We ran rigid-ion Morse (force field) on Mg4Zn3O7 in Imm2 and found that its shear modulus (VRH average) is 105.8 GPa, its VRH-averaged elastic modulus E is 264.6 GPa, its Poisson's ratio (Hill) is 0.251, its longitudinal sound speed in the polycrystalline material is 7.852 km s⁻¹, its polycrystalline transverse sound velocity is 4.529 km s⁻¹ and its Debye characteristic temperature from elastic data is 711.3 K. We ran PET-MAD-S 1.6+D3(BJ) (machine-learned potential) on InBNP in P3m1 and found that its elastic stiffness constant C44 is 23.19 GPa, its Poisson's ratio (Hill) is 0.322, its longitudinal sound speed in the polycrystalline material is 6.434 km s⁻¹, its polycrystalline transverse sound velocity is 3.294 km s⁻¹ and its Debye characteristic temperature from elastic data is 459.1 K. When a sheet of HfZrO4 (+2% uniaxial strain in its plane, at right angles to a shortest lattice vector, other dimensions held) is calculated with PBE, the CBM depth below vacuum is 3.27 eV. We ran PBE+D3(BJ) on In8Te3Se3S2 in P3m1 and found that its unit-cell edge length a is 4.095 Å, its unit-cell edge length c is 33.58 Å, its ρ is 5.457 g/cm³ and its average nearest-neighbor distance ⟨d_NN⟩ is 2.693 Å. When PdCo4Mn5 in P4/mmm is calculated with PET-OMat-S (machine-learned potential), the formation energy per atom is -0.07 eV/atom. When Fe3AlH in Pm-3m is calculated with PBEsol, the V/N is 9.6 Å³ per atom. We ran HSE06 on AlScIn4N6 in P3m1 (external pressure of 20 GPa) and found that its calculated direct band gap is 2.065 eV. When LuS in F-43m is calculated with PBE+D3, the density of electronic states g(E) within roughly 0.2 eV on either side of the Fermi level is 0.473 states/eV per atom, the Fermi velocity averaged over the Fermi surface is 6.150 10⁵ m/s and the energy difference ΔE vs. the rock salt (B1) structure is 418.6 meV atom⁻¹. When Ge4Si3C in P3m1 is calculated with PBEsol, the V/N is 18.7 Å³ per atom. We ran GW (G0W0 from LDA) on AlBN2 in P3m1 (+3% (0001) biaxial strain) and found that its calculated direct band gap is 6.167 eV. We ran GW (G0W0 from PBEsol) on GeSiS2Se2 in C2 (+1% uniaxial strain along [001]) and found that its calculated band gap is 2.81 eV. We ran RPBE on WVC in Pmn21 (under uniaxial strain of +1.6% in the [100] direction, other dimensions fixed) and found that its density of electronic states g(E) within roughly 0.2 eV on either side of the Fermi level is 0.545 states/eV per atom. When Al4Te2SeS in P3m1 is calculated with PBE+D3(BJ) (remark: doubtful), the unit-cell edge length c is 16.47 Å. We ran MACE-MPA-0 (machine-learned potential) on Hf2LaNaO6 in P4/mmm (external pressure of 3 GPa) and found that its V/N is 13.6 Å³ per atom. We ran SevenNet-0 (machine-learned potential) on InAlO3 in R3c (remark: without LO-TO splitting) and found that its highest-frequency Γ mode without LO–TO splitting is 649 1/cm. We ran PBE on NbTaAg2O6 in C2 and found that its ρ is 5.818 g/cm³, its average nearest-neighbor distance ⟨d_NN⟩ is 2.003 Å, its unit-cell edge length a is 5.539 Å, its length of lattice vector b is 9.393 Å, its unit-cell edge length c is 6.718 Å and its angle between the a and c axes of the conventional cell is 107.0 deg. We ran EAM (force field) on Al4Ni2PtCo in I4/mmm (-1.5% (001) biaxial strain) and found that its V/N is 13.4 Å³ per atom. We ran HSE03 on Cd2Ba3As4 in C2/m (remark: doubtful: the step to a band edge, which was taken from another method's bands, may not hold here) and found that its calculated band gap is 0.00 eV. When Ag3Pt in Pm-3m is calculated with PBE, the V/N is 17.1 Å³ per atom. When GeSb2S4 in R-3m is calculated with PBEsol, the formation energy per atom is -0.09 eV/atom. We ran SevenNet-l3i5 (machine-learned potential) on GaTaC2 in P63mc and found that its shear modulus (VRH average) is 59.15 GPa, its VRH-averaged elastic modulus E is 164.2 GPa, its elastic stiffness constant C11 is 358.1 GPa, its elastic stiffness constant C12 is 234.7 GPa, its elastic stiffness constant C13 is 199.6 GPa and its elastic stiffness constant C33 is 262.5 GPa. We ran PBE on NaNO2 in Imm2 and found that its unit-cell edge length a is 3.642 Å, its length of lattice vector b is 5.475 Å, its unit-cell edge length c is 5.609 Å, its ρ is 2.048 g/cm³, its average nearest-neighbor distance ⟨d_NN⟩ is 1.584 Å and its minimum distance from N to its nearest neighbors is 1.273 Å. Measurements on it find a = 3.665, b = 5.358, c = 5.67 Å (diffraction, on the paper's own axes) and a density of 2.17 g/cm³. We ran GFN1-xTB (tight binding) on TaSi4C3Ge2 in P3m1 and found that its density of electronic states g(E) within roughly 0.2 eV on either side of the Fermi level is 0.402 states/eV per atom. We ran PBEsol on NiTi5BSi2 in Amm2 (+1% (001) biaxial strain) and found that its density of electronic states g(E) within roughly 0.2 eV on either side of the Fermi level is 0.941 states/eV per atom, its elastic strain energy is 2.378 meV atom⁻¹ and its mean in-plane normal stress in the tension-positive convention is 2.887 GPa. When MoTiCN in P3m1 (+1% axial strain in the [1-100] direction) is calculated with AM05, the V/N is 10.1 Å³ per atom. When SnZrHf2O8 in P1 is calculated with PBEsol, the effective mass of electrons is 1.32 mₑ. When SbAlPAs in R3m is calculated with r²SCAN, the density of electronic states g(E) within roughly 0.2 eV on either side of the Fermi level is 0.351 states/eV per atom. When Ga3InTeSe3 in P3m1 (-0.8% (0001) biaxial strain) is calculated with PBE+D3(BJ), the V/N is 26.8 Å³ per atom. When MgCdZn2O4 in R3m is calculated with PBE, the unit-cell edge length a is 3.339 Å, the unit-cell edge length c is 33.31 Å, the ρ is 5.133 g/cm³, the average nearest-neighbor distance ⟨d_NN⟩ is 2.014 Å, the minimum distance from Mg to its nearest neighbors is 1.966 Å and the longest Mg–X distance (X = first-shell neighbor) is 2.021 Å. We ran rev-vdW-DF2 on Ge8SSe7 in Cm and found that its effective mass of electrons is 0.24 mₑ. When Nb3HfSi3Ge in Pm is calculated with PBE, the average of the 7 shortest interatomic distances from the Nb site is 2.692 Å. When Al5PAs4 in R3m (-0.5% biaxial strain in the (0001) plane) is calculated with PET-OMat-S (machine-learned potential), the elastic strain energy is 0.571 meV atom⁻¹ and the mean in-plane normal stress in the tension-positive convention is -0.802 GPa.